Simulation summary

Q: What does HSE06@PBE give for the hexagonal SiGe(0001) surface (space group P6_3/mmc) (6.4 Å layer with hydrogen surface passivation)?
A: The calculated smallest direct gap is 2.157 eV.

Q: What does r²SCAN give for monoclinic SnGe2STe2 (space group Cm)?
A: The calculated smallest direct gap is 0.815 eV.

Task: estimate the HSE06@PBE result for the hexagonal diamond elemental silicon(0001) surface (12.7 Å layer with hydrogen surface passivation).
Answer: calculated smallest direct gap 1.932 eV
In experiments on bulk Si (phase not stated), the smallest direct gap is 3.4 eV (4 K).

Q: What does GGA-PBEsol give for the (110) surface of zircon-type LuPO4 (space group I41/amd) (4.8 Å film)?
A: The calculated smallest direct gap is 4.345 eV.
Experiment gives bulk LuPO4 (I41/amd) an optical gap of 8.6 eV (host exciton creation energy).

Task: estimate the GGA-PBE result for a (100)-oriented film of ZrTiO4 (zirconium titanate) (slab thickness of about 8 Å).
Answer: calculated smallest direct gap 3.207 eV

Q: What does LDA give for monoclinic AuTlI4 (space group P2_1/c) (remark: doubtful: the gap is so narrow that the bands may be crossed or inverted)?
A: The calculated smallest direct gap is 0.146 eV.

Q: What does B3LYP give for a (001)-oriented surface of orthorhombic TiO2 (titanium(IV) oxide) (space group Pnma) (thickness t = 18.1 Å)?
A: The calculated smallest direct gap is 4.446 eV.
Experiment gives bulk TiO2 (anatase, I41/amd) a smallest direct gap of 3.5 eV.

Q: What does PBE+D2 give for an ultrathin sheet of trigonal MoSeTe (space group P-3m1) (3L)?
A: The calculated smallest direct gap is 1.245 eV.

Q: What does r2SCAN+D3(BJ) give for the trigonal Ga3PAs2(11-20) surface (space group P3m1) (thickness t = 3.9 Å)?
A: The calculated smallest direct gap is 2.213 eV.

Q: What does PBE0@PBE give for an ultrathin sheet of monoclinic As4S3Se3 (space group Cm) (2L)?
A: The calculated smallest direct gap is 2.055 eV.

Task: estimate the PBE0@PBE result for an ultrathin sheet of rhombohedral BiSbTe3 (space group R3m) (2L).
Answer: calculated smallest direct gap 1.173 eV

Q: What does r²SCAN give for a sheet of Si2Ge2H (with F for the outermost H)?
A: The calculated smallest direct gap is 0.894 eV.